## BiSeBr, atomically thin sheet
mBEEF results
remark: doubtful
conduction band minimum below the vacuum level: 5.1 eV

## Hf2TiS2Se4 [C2/m], sheet, 1 layer
r2SCAN+D3(BJ) results
conduction band minimum below the vacuum level: 5.4 eV

## AuPdLaGe₂, (100)-oriented slab, roughly 9 angstroms thick, using the ordered phase's crystallographic axes, outermost gold atoms replaced by copper
BLYP results
density of states N(E) averaged over approximately EF ± 0.2 eV: 0.678 states/eV per atom

## post-perovskite IrCaO₃
BLYP results
spin polarisation in the vicinity of the Fermi level: -7.31 %

## RhCrTi₂ [P4/mmm]
PBEsol+DMFT results
max. long-lived d moment (PM state): 0.488 Bohr magnetons
instantaneous d-shell moment (maximum over sites): 2.045 Bohr magnetons
mass enhancement factor: 1.338

## NbZrSb [Pnma], (100) surface, 14.7 Å thick film
optB88-vdW results
density of states N(E) averaged over approximately EF ± 0.2 eV: 0.708 states/eV per atom

## Ga₃Mn₂ [P4/m], (100) surface, 9.0 Å thick film
PBEsol+DMFT results
max. long-lived d moment (PM state): 3.575 Bohr magnetons
instantaneous d-shell moment (maximum over sites): 3.706 Bohr magnetons

## Au₂TlKTe₂ [P3̄m1], neutral missing Au atom (V_Au), relative to the pure elements, supercell of 24 atoms
r²SCAN results
ΔEf: 0.1 eV

## In₂NiY [Cmcm]
SOGGA results
cell volume per atom: 20 Å³ per atom
expt.: volume = 20.52 Å³/atom (diffraction)

## CoRuSc₄ [I422], (100) surface, 15.6 Å thick film
PBEsol results
density of states N(E) averaged over approximately EF ± 0.2 eV: 0.912 states/eV per atom

## Cs2PoAt6 [Fm-3m], Te substituting for Po, 1 in 4
r²SCAN results
substitution energy E_sub: 0.5 eV

## NiEuGe₃ [I4mm]
PBEsol results
ΔHf: -0.6 eV atom⁻¹

## Sc₆YN₇ [Immm], substitutional S on the N site (S_N) (site 4 of 4), 1-in-14 replacement
r2SCAN+D3(BJ) results
substitution energy E_sub: 0.6 eV

## VSn2 [I4/mcm]
r²SCAN results
lattice constant a: 6.765 Å
unit cell dimension c: 5.267 Å
volumetric mass density: 7.946 g/cm³
mean distance to the closest neighbouring atom: 2.780 Å
shortest interatomic distance: 2.634 Å

## Al3InSe4 [Cm]
r2SCAN+D3(BJ) results
avg. distance from In to its 4 NNs: 2.632 Å
avg. distance from Al to its 4 NNs: 2.489 Å

## GaSc₃YN₅ [Imm2]
HSE06 results
cell volume per atom: 12 Å³ per atom

## Na₂HOBr [P2₁/m], (010) surface, 3.7 Å thick film
HLE16 results
ionization potential (IP): 7.1 eV

## BiLu₂O₂, (101)-oriented slab, thickness t ≈ 7 Å (ordered-cell indices)
r²SCAN results
calculated E_gap: 0.0 eV

## MgPbSnSe3 [P3m1], (11-20) surface, 10.3 Å film
revTPSS results
conduction band minimum below the vacuum level: 3.7 eV

## Ga₄In₃PAs₆ [Cm]
PBEsol+D3(BJ) results
remark: doubtful: it includes the strain energy of another functional's geometry
ΔHf: -0.2 eV atom⁻¹

## TiFe2Al [P4/mmm], neutral O interstitial, 32-atom cell
PBEsol results
density of states N(E) averaged over approximately EF ± 0.4 eV: 0.855 states/eV per atom
M_tot per cell: 0.000 Bohr magnetons
maximum atom-resolved spin moment: 0.000 Bohr magnetons

## AmOCl [P4/nmm], (101) surface, 13.6 Å thick film
PBEsol+U results
net spin moment: 2.0 μ_B/atom

## NbS₂F₂ [P1̄], atomically thin sheet, 2-layer-thick film
rVV10 results
cleavage energy: 0.3 J/m²

## Al₂Ni₅CoNb₄ [Amm2]
r²SCAN results
avg. distance from Ni to its 12 NNs: 2.625 Å

## MgCu5 [C2/m]
PBEsol results
Debye temperature (elastic): 345.7 K

## SrSe₂ [C2/c]
AFQMC results
atomisation energy per atom: 3.848 eV atom⁻¹

## Y₂La₁₆Mg₉ [C2/m], near pair
r2SCAN+SOC results
remark: doubtful: it includes the strain energy of another functional's geometry
pair interaction energy (negative = attractive): -0.008 eV

## AlFeRu₂ [R3̄m]
HSE06 results
density of states N(E) averaged over approximately EF ± 0.4 eV: 0.430 states/eV per atom
maximum atom-resolved spin moment: 3.510 Bohr magnetons

## Ga₂In₅As₂Sb₅ [R3m], neutral missing In atom (V_In) (site 4 of 5), relative to the pure elements, supercell of 42 atoms
r²SCAN results
ΔEf: 2.5 eV

## BaYb2NiO5 [Immm], (100) surface, 7.4 Å film
PBEsol results
remark: doubtful: the cells may be in different spin or electronic states, so their differences needn't come from the stated change; 4f levels left out
ionization potential (IP): 3.4 eV

## TaTiGe [I4/mmm], (001) surface, 21.2 Å thick film
HSE06 results
E_vac − EF: 3.6 eV

## Co₃Se₄O₁₀Cl₂ [C2/m], neutral H interstitial (Hᵢ), 38-site supercell
r²SCAN results
remark: doubtful
calculated largest energy gap near the Fermi level: 1.184 eV
calculated energy separation between the highest filled and lowest empty states: 1.184 eV